DFT results

r2SCAN predicts that WCo5 in No. 65 has a DOS near E_F (about ±0.2 eV) of 0.836 states/eV per atom, a spin polarization P close to the Fermi level of -55.50 % and a largest on-site spin moment of 1.560 μ_B.
PBEsol predicts that calcium carbide in No. 139 has an a-axis lattice constant of 3.825 Å, a length of lattice vector c of 6.346 Å, a D_calc of 2.293 g/cm³, a mean distance to the closest neighbouring atom of 1.688 Å, a minimum distance from C to its nearest neighbors of 1.262 Å and a maximum distance from C to its first-shell neighbors of 1.262 Å. When it is measured, a = 3.89, c = 6.38 Å and the density is 2.22 g/cm³ (tetragonal, 298 K).
rVV10 gives NbW3S4Se4 in Imm2 a V/N of 20.4 Å³/atom.
r2SCAN predicts that PdGe2 in No. 64 (uniaxially strained by +3% along [001]) has a maximum distance from Ge to its first-shell neighbors of 2.685 Å and an average transverse strain of -0.967 %.